When Bi₄GdO₈ in Cm is calculated with r2SCAN, the atomic volume is 16 A^3/atom. When FeSiB in Cmcm is calculated with r2SCAN, the magnetic-moment-induced volume change ΔV/V is 7.77 % and the ΣM is 1.84 %. We ran Boltzmann equation in r²SCAN, with Ca's mass set to 300 on orthorhombic dicalcium stannide (temperature: 300, mass of: Ca, mass: 300.0) and found that its relative coherence contribution to the lattice thermal conductivity at room temperature (BTE, r2SCAN, one element's mass changed) is 7.82 %, its r2SCAN BTE 4ph share of heat-carrying phonon scattering at room temperature with mass substitution on one element is 7.9 %, its Λ50 at room temperature (phonon BTE, r2SCAN, mass of one element changed) is 15.7 nm, its lattice thermal conductivity along the a axis at room temperature from the Boltzmann transport equation in r2SCAN with the atomic mass of one element changed is 0.72 W m-1 K-1, its phonon thermal conductivity along the b axis at room temperature from r²SCAN Boltzmann transport calculations with the mass of one atomic species modified is 0.98 W m-1 K-1 and its κL along c at room temperature (r2SCAN BTE, mass of one atomic species changed) is 0.90 W m-1 K-1. When SnAu₂Ag₃ in R32 is calculated with r²SCAN, intrinsic part, bands filled at 300 K (remark: two meshes differ by 19), the σSH (r2SCAN, spin ∥ spin current) is 29 ħ/e S/cm. When HgCaO₂ in R-3m is calculated with DD-RSH-CAM with spin-orbit coupling, the calculated bandgap difference (lowest direct − fundamental, DD-RSH-CAM) is 0.43 eV. When CsRuSe2 in C2/c is calculated with r2SCAN, the atomic volume is 32 A^3/atom. When zirconium silicon sulfide in P4/nmm is calculated with r2SCAN, the formation enthalpy is -1.4 eV/atom. When Ga(IO3)3 in P63 is calculated with HSE06, the calculated VBM–CBM gap is 4.9 eV. In the lab, it shows an optical gap of 3.94 eV (at an unstated temperature, by optical measurement).